At the optB88-vdW level, Mg₆SiAl (space group P4/mmm, no. 123) (remark: doubtful: the k-mesh, or the interpolation on it, may be too coarse) shows a D(E) averaged from about 0.2 eV below to about 0.2 eV above EF of 0.411 states/eV per atom.
At the r2SCAN level, CsScSe2 (space group R-3m) shows a lowest q = 0 optical phonon frequency ν_opt (minus sign if imaginary) of 60.77 cm⁻¹, a mean phonon thermal conductivity κph at a temperature of 300 K of 2.808 W/(m·K), a 300 K lattice thermal conductivity (LTC) transverse to the c axis of 3.176 W/(m·K), a c-axis phonon thermal conductivity κph at room temperature of 2.072 W/(m·K) and an orientation-averaged phonon thermal conductivity at room temperature for isotopically pure material of 2.830 W/(m·K).
According to BEEF-vdW, Zr₃SiC (space group Pm3̄m, no. 221) has a D(E) averaged from about 0.2 eV below to about 0.2 eV above EF of 0.807 states/eV per atom.
At the r2SCAN level, LaIr₂B₂N (space group I4/mmm, no. 139) ([001] axis strained by +1.6%, remaining dimensions unchanged) shows a D(E) averaged from about 0.2 eV below to about 0.2 eV above EF of 0.179 states/eV per atom, a strain-induced change in total energy of 3.512 meV/atom and a uniaxial stress (tension positive) of 5.631 GPa.
According to PET-OMat-S (machine-learned potential), Mn4Pd3Cu (space group P4/mmm) (remark: not the ground state) has an elastic stiffness constant C44 of 79.49 GPa and a polycrystalline Poisson's ratio ν (Hill average) of 0.375.
At the HSE06 level, MgZr2Ge (space group P4/mmm) shows an E_f of -0.32 eV atom⁻¹.
At the HSE06 level, spinel Mg₂GeO₄ shows a volume of 10.0 Å3/atom. In the lab, Mg2GeO4 (Fd-3m) shows a volume of 10.01 Å³/atom (diffraction).
At the HSE06 level, HfNb5N6 (space group P-6m2) shows a D(E) averaged from about 0.4 eV below to about 0.4 eV above EF of 0.165 states/eV per atom.
According to rVV10, ZrSn₃Se₈ (space group P2/m, no. 10) has a D(E) averaged from about 0.4 eV below to about 0.4 eV above EF of 0.348 states/eV per atom, a Hill shear modulus of 14.32 GPa, a modulus of elasticity (Hill average) of 37.61 GPa and a polycrystalline Poisson's ratio ν (Hill average) of 0.313.
According to OFR2, Ti4MoCu3 (space group P4/mmm) has a net magnetic moment μ of 0.26 μB per atom.
At the HSE06 level, NaInZrF₆ (space group P312, no. 149) shows an elastic stiffness constant C33 of 20.38 GPa, an elastic stiffness constant C44 of 6.36 GPa, a polycrystalline Poisson's ratio ν (Hill average) of 0.340, a speed of sound (longitudinal, polycrystalline) of 3.000 km s⁻¹, a vt (polycrystal) of 1.477 km s⁻¹ and a Debye temperature from elastic wave velocities of 183.6 K.
At the r2SCAN level, ZrPtGe (space group P6̄2m, no. 189) shows a volume of 17.2 Å3/atom. In experiments on ZrPtGe (Pnma), the volume is 16.91 Å³/atom (295 K, diffraction).